LC-ωPBE gives Te-site Cl (4-fold site) in Sc₄N₂Te₃ (Pnma) (sublattice concentration 1/12) a net spin magnetisation per cell of 1 Bohr magnetons and a largest local spin magnetic moment μ_spin of 0.349 Bohr magnetons.
r2SCAN gives a neutral Li interstitial defect in TlGeVCl₆ (P312) (27-atom supercell) a net spin magnetisation per cell of 7 Bohr magnetons and a largest local spin magnetic moment μ_spin of 2.150 Bohr magnetons.
r²SCAN+D3(BJ) gives Zr-site La in reidite (ZrSiO₄) (I4₁/a) (sublattice concentration 1/4) a net spin magnetisation per cell of 1 Bohr magnetons and a largest local spin magnetic moment μ_spin of 0.204 Bohr magnetons.
AM05 predicts that Te-site Bi in MgTe (Imm2) (+0.5% biaxial strain in the (110) plane, 1/16 doping) has a net spin magnetisation per cell of 1 Bohr magnetons and a largest local spin magnetic moment μ_spin of 0.199 Bohr magnetons.
r²SCAN+rVV10 predicts that P-site Si (site 2 of 2) in ordered Ga₀.₅Al₂.₅N₂P (Cm) (sublattice concentration 1/8) (remark: doubtful) has a net spin magnetisation per cell of 0.333 Bohr magnetons and a largest local spin magnetic moment μ_spin of 0.079 Bohr magnetons.
LDA+U predicts that Mo-site Fe in wolframite-type MgMoO₄ (sublattice concentration 1/4) has a net spin magnetisation per cell of 2.004 Bohr magnetons and a largest local spin magnetic moment μ_spin of 2.309 Bohr magnetons.
PBEsol gives vanadium-site Sn (site 2 of 2) in HfV₂MoO₁₀ (Pmn2₁) (sublattice concentration 1/4) a net spin magnetisation per cell of 1 Bohr magnetons and a largest local spin magnetic moment μ_spin of 0.240 Bohr magnetons.
optB88-vdW gives a neutral Tl vacancy (site 1 of 2) in KScTl₂I₆ (R3) (30-atom supercell) (remark: doubtful: the moment doesn't fit the electron count, so bands are partly filled on this k-mesh) a net spin magnetisation per cell of 0.847 Bohr magnetons and a largest local spin magnetic moment μ_spin of 0.142 Bohr magnetons.
MS1 predicts that a neutral As vacancy (site 4 of 4) in InAl5As6 (R3) (24-atom cell) (remark: doubtful) has a net spin magnetisation per cell of 1.001 Bohr magnetons.
r2SCAN gives O-site Br (site 1 of 3) in SO₃ (P2₁/c) (sublattice concentration 1/24) a net spin magnetisation per cell of 1 Bohr magnetons and a largest local spin magnetic moment μ_spin of 0.176 Bohr magnetons.
DD-r²SCANH gives In-site Pb (site 3 of 3) in ordered In₀.₇₅Ga₀.₂₅P₀.₅As₀.₅ (P4̄m2) (sublattice concentration 1/12) (remark: doubtful) a net spin magnetisation per cell of 0.000 Bohr magnetons and a largest local spin magnetic moment μ_spin of 0.000 Bohr magnetons.
optB86b-vdW predicts that Mo substituting for Mg in antifluorite Mg2Ge (Fm-3m) (1 in 32) (remark: doubtful: the moment doesn't fit the electron count, so bands are partly filled on this k-mesh) has a net spin magnetisation per cell of 1.083 Bohr magnetons and a largest local spin magnetic moment μ_spin of 0.626 Bohr magnetons.
mTASK gives Cr substituting for Y in YVO4 (I41/amd) (1 in 8) a net spin magnetisation per cell of 3 Bohr magnetons and a largest local spin magnetic moment μ_spin of 3.134 Bohr magnetons.
PBEsol gives Co-site Ni in NbCoSi (F4̄3m) (sublattice concentration 1/16) (remark: doubtful) a net spin magnetisation per cell of 0.444 Bohr magnetons and a largest local spin magnetic moment μ_spin of 0.034 Bohr magnetons.
PBEsol gives Pb-site Cu (3-fold site) in tetragonal Pb₃O₄ (sublattice concentration 1/12) a net spin magnetisation per cell of 1 Bohr magnetons and a largest local spin magnetic moment μ_spin of 0.538 Bohr magnetons.
HSE06 predicts that a neutral N vacancy (site 6 of 6) in ScAlN2 (Pmm2) (48-atom cell) (remark: doubtful) has a net spin magnetisation per cell of 0.000 Bohr magnetons and a largest local spin magnetic moment μ_spin of 0.000 Bohr magnetons.
optB86b-vdW gives a neutral Tl interstitial in CsNaTlBi (R3m) (32-atom cell) (remark: doubtful) a net spin magnetisation per cell of 0.268 Bohr magnetons and a largest local spin magnetic moment μ_spin of 0.016 Bohr magnetons.
r2SCAN predicts that O-site F (6-fold site) in Li₃BiO₄ (P2/c) (6.25% F doping) has a net spin magnetisation per cell of 1 Bohr magnetons and a largest local spin magnetic moment μ_spin of 0.250 Bohr magnetons.
vdW-DF gives a neutral Cu interstitial in ZnIrF6 (R-3) (32-atom cell) a net spin magnetisation per cell of 3 Bohr magnetons and a largest local spin magnetic moment μ_spin of 0.482 Bohr magnetons.
r2SCAN gives Ra substituting for Rb in RbCuO (I4/mmm) (1 in 12) (remark: doubtful) a net spin magnetisation per cell of 0.333 Bohr magnetons and a largest local spin magnetic moment μ_spin of 0.007 Bohr magnetons.
r2SCAN gives a neutral Cd vacancy (site 3 of 3) in Cd₃B₂O₆ (P1̄) (44-atom supercell) a net spin magnetisation per cell of 2 Bohr magnetons and a largest local spin magnetic moment μ_spin of 0.387 Bohr magnetons.
PBEsol predicts that a neutral S vacancy in CsScS2 (R-3m) (28-atom cell) (remark: doubtful: the moment doesn't fit the electron count, so bands are partly filled on this k-mesh) has a net spin magnetisation per cell of 1.543 Bohr magnetons and a largest local spin magnetic moment μ_spin of 0.099 Bohr magnetons.
r2SCAN gives fct FePt a net spin magnetisation per cell of 56.67 Bohr magnetons and a largest local spin magnetic moment μ_spin of 3.281 Bohr magnetons. As measured, it has an ordered moment of 2.8 μB (for Fe, by neutron diffraction, on a bulk sample).
PBEsol predicts that Cu-site Bi in delafossite ScCuO₂ (R3̄m) (sublattice concentration 1/7) has a net spin magnetisation per cell of 2 Bohr magnetons.